First-principles data

With r2SCAN, we obtain for SnCa7N6 [Ibam, orthorhombic] a V/N of 17 Å³ per atom.
Calculations on Rb2CrTiS4 [Fddd] with r2SCAN+rVV10 yield a V/N of 28 Å³ per atom.
Calculations on InRu2La4 [P1, triclinic] with r2SCAN yield a V/N of 29 Å³ per atom.
Calculations on Swarts reagent (SbF3) [Imm2, orthorhombic] with r2SCAN+rVV10 yield a V/N of 15 Å³ per atom. Experiment gives SbF3 (Ama2) a volume of 16.76 Å³/atom (diffraction).
With r2SCAN, we obtain for InAgPdSr [R3m, rhombohedral] a V/N of 25 Å³ per atom.
With r2SCAN, we obtain for Sc8Ru2Sn [Imm2] a V/N of 21 Å³ per atom.
Calculations on AlAu4La2Ge3 [P-4m2, tetragonal] with r2SCAN yield a V/N of 21 Å³ per atom.
With r2SCAN+U, we obtain for Tl3CuZn2F9 [C2/m] a V/N of 14 Å³ per atom.
With r2SCAN, we obtain for Ag2Mg3Y [P63/mmc, hexagonal] a V/N of 22 Å³ per atom.
Calculations on Ba7As4O [C2/m, monoclinic] with r2SCAN+rVV10 yield a V/N of 36 Å³ per atom.
Calculations on UAg2Rb3Cl9 [C2/m, monoclinic] with r2SCAN+U yield a V/N of 30 Å³ per atom.
Calculations on Mg4ZnSn3 [P4/mmm] with r2SCAN yield a V/N of 22 Å³ per atom.
Calculations on TcTl2RbBr8 [P2/m, monoclinic] with r2SCAN+rVV10 yield a V/N of 33 Å³ per atom.
Calculations on MnCd4Se5 [I-4, tetragonal] with r2SCAN+rVV10 yield a V/N of 28 Å³ per atom.
With r2SCAN, we obtain for SrIrAl5 [P4/mmm] a V/N of 19 Å³ per atom.
Calculations on Nb3CSb [Cmcm] with r2SCAN yield a V/N of 16 Å³ per atom.
Calculations on InZnPdY [F-43m, cubic] with r2SCAN yield a V/N of 19 Å³ per atom.
With r2SCAN, we obtain for VFeIr2 [P4/mmm] a V/N of 13 Å³ per atom.
Calculations on Tl12PoS5 [C2/m, monoclinic] with r2SCAN+rVV10 yield a V/N of 31 Å³ per atom.
Calculations on LaCr2CmO6 [Pmc21, orthorhombic] with r2SCAN+U yield a V/N of 12 Å³ per atom.
Calculations on barium zirconium borate (BaZr(BO3)2) [R-3, rhombohedral] with r2SCAN yield a V/N of 13 Å³ per atom. Experiment gives BaZr(BO3)2 (R3c) a volume of 13.07 Å³/atom (diffraction).
With r2SCAN, we obtain for Cr3Rh4Ge [I4/mmm] a V/N of 14 Å³ per atom.
Calculations on RhSr3TlO6 [R-3c, rhombohedral] with r2SCAN yield a V/N of 14 Å³ per atom.
With r2SCAN, we obtain for Ba2PdPtGa6 [R-3m] a V/N of 22 Å³ per atom.